Simulation summary

mBEEF predicts that orthorhombic Al4AgPt2Co [Pmmm, orthorhombic] has a density of states N(E) averaged over approximately EF ± 0.2 eV of 0.285 states/eV per atom, a spin polarisation of the electronic states near the Fermi level of -3.45 % and a largest local magnetic moment (spin contribution) of 1.093 Bohr magnetons.
optB86b-vdW gives HfTi3N2 [P4mm] a density of states N(E) averaged over approximately EF ± 0.2 eV of 0.528 states/eV per atom.
DFT-PBEsol gives tetragonal Ni5PdPtFe [P4/mmm, tetragonal] a density of states N(E) averaged over approximately EF ± 0.2 eV of 1.176 states/eV per atom, a spin polarisation of the electronic states near the Fermi level of -56.53 %, a largest local magnetic moment (spin contribution) of 2.838 Bohr magnetons and an element-resolved orbital moment for the most magnetic element of 0.040 Bohr magnetons.
DFT-r2SCAN predicts that YPd4Cu2Ga [R-3m] has a density of states N(E) averaged over approximately EF ± 0.2 eV of 0.422 states/eV per atom.
rMS-RPBEl gives rhombohedral PtFe [R-3m, rhombohedral] a density of states N(E) averaged over approximately EF ± 0.2 eV of 0.760 states/eV per atom, a ⟨vF⟩ of 4.661 10⁵ m/s, a spin polarisation of the electronic states near the Fermi level of -53.21 % and a largest local magnetic moment (spin contribution) of 3.020 Bohr magnetons. In the lab, PtFe (P4/mmm) shows an ordered moment of 2.8 μB (for Fe).
DFT-PBEsol predicts that trigonal CTi2 [P-3m1, trigonal] has a density of states N(E) averaged over approximately EF ± 0.2 eV of 0.759 states/eV per atom, a ⟨vF⟩ of 2.461 10⁵ m/s, a Hill shear modulus of 65.13 GPa, a VRH Young's modulus of 169.3 GPa, an elastic stiffness coefficient c11 of 352.3 GPa and an elastic stiffness coefficient c12 of 60.71 GPa.
DFT (LDA) gives TcF6 [P-31m] a density of states N(E) averaged over approximately EF ± 0.2 eV of 1.378 states/eV per atom.
DFT-HSE06 gives cubic CoRhMnGe [F-43m, cubic] a density of states N(E) averaged over approximately EF ± 0.2 eV of 0.249 states/eV per atom, a spin polarisation of the electronic states near the Fermi level of 41.83 % and a largest local magnetic moment (spin contribution) of 3.859 Bohr magnetons.
AM05 gives cubic Ni2Sc [Fd-3m, cubic] (at 10 gigapascals) a density of states N(E) averaged over approximately EF ± 0.2 eV of 0.642 states/eV per atom.
r2SCAN+D4 predicts that hexagonal HgI [P63mc, hexagonal] (at 0.5 gigapascals) (remark: doubtful) has a density of states N(E) averaged over approximately EF ± 0.2 eV of 0.397 states/eV per atom and a ⟨vF⟩ of 3.492 10⁵ m/s.
DFT-HSE06 predicts that inverse Heusler Fe2CoSi [F-43m] has a density of states N(E) averaged over approximately EF ± 0.2 eV of 0.604 states/eV per atom, a spin polarisation of the electronic states near the Fermi level of -58.10 % and a largest local magnetic moment (spin contribution) of 3.049 Bohr magnetons.
vdW-DF3-opt1 predicts that rhombohedral PdKF6 [R-3m, rhombohedral] (-3.6% [1-100] uniaxial strain) has a density of states N(E) averaged over approximately EF ± 0.2 eV of 1.067 states/eV per atom.
r2SCAN+rVV10 gives rhombohedral SnCuS3 [R-3, rhombohedral] a density of states N(E) averaged over approximately EF ± 0.2 eV of 0.645 states/eV per atom.
vdW-DF-cx predicts that hexagonal GaMo4C2P [P-6m2, hexagonal] has a density of states N(E) averaged over approximately EF ± 0.2 eV of 0.598 states/eV per atom.
DFT-r2SCAN gives TiPdSi2 [P4/mmm] (+1% biaxial strain in the (001) plane) a density of states N(E) averaged over approximately EF ± 0.2 eV of 0.448 states/eV per atom, a ⟨vF⟩ of 4.598 10⁵ m/s, a strain-induced change in total energy of 1.969 meV per atom and an average in-plane stress (tensile positive) of 2.161 GPa.
AM05 gives Na2LiNiH6 [Fm-3m] (at 6 GPa) a density of states N(E) averaged over approximately EF ± 0.2 eV of 0.254 states/eV per atom.
DFT-r2SCAN gives VRh2Ga [I4/mmm] a density of states N(E) averaged over approximately EF ± 0.2 eV of 0.632 states/eV per atom, a ⟨vF⟩ of 3.350 10⁵ m/s, a spin polarisation of the electronic states near the Fermi level of 47.01 % and a largest local magnetic moment (spin contribution) of 0.858 Bohr magnetons.
DFT-r2SCAN gives monoclinic Co3FeSi2 [C2/m, monoclinic] a density of states N(E) averaged over approximately EF ± 0.2 eV of 0.497 states/eV per atom, a spin polarisation of the electronic states near the Fermi level of -36.39 % and a largest local magnetic moment (spin contribution) of 2.907 Bohr magnetons.
vdW-DF3-opt2 gives Rb2NbBr2I4 [I4/mmm] a density of states N(E) averaged over approximately EF ± 0.2 eV of 0.942 states/eV per atom.
vdW-DF gives monoclinic CuNbTe2 [P21/m, monoclinic] a density of states N(E) averaged over approximately EF ± 0.2 eV of 0.342 states/eV per atom.
DFT-PBEsol predicts that monoclinic Cu5NiRu2 [C2/m, monoclinic] has a density of states N(E) averaged over approximately EF ± 0.2 eV of 0.856 states/eV per atom.
r2SCAN-L gives BaV2HfO6 [P4/mmm] a density of states N(E) averaged over approximately EF ± 0.2 eV of 0.255 states/eV per atom, a spin polarisation of the electronic states near the Fermi level of 92.15 % and a largest local magnetic moment (spin contribution) of 1.686 Bohr magnetons.
DFT-r2SCAN predicts that tetragonal Zr4TiHfSi4 [P4/m, tetragonal] (biaxial ε∥ = -1%, (001) plane) has a density of states N(E) averaged over approximately EF ± 0.2 eV of 0.832 states/eV per atom, a strain-induced change in total energy of 3.391 meV per atom and an average in-plane stress (tensile positive) of -2.874 GPa.
DFT-r2SCAN gives cubic CrBaF6 [Fm-3m, cubic] (remark: doubtful: the run may have ended in a false, metastable or unconverged electronic or spin state) a density of states N(E) averaged over approximately EF ± 0.2 eV of 1.008 states/eV per atom and a spin polarisation of the electronic states near the Fermi level of 100 %.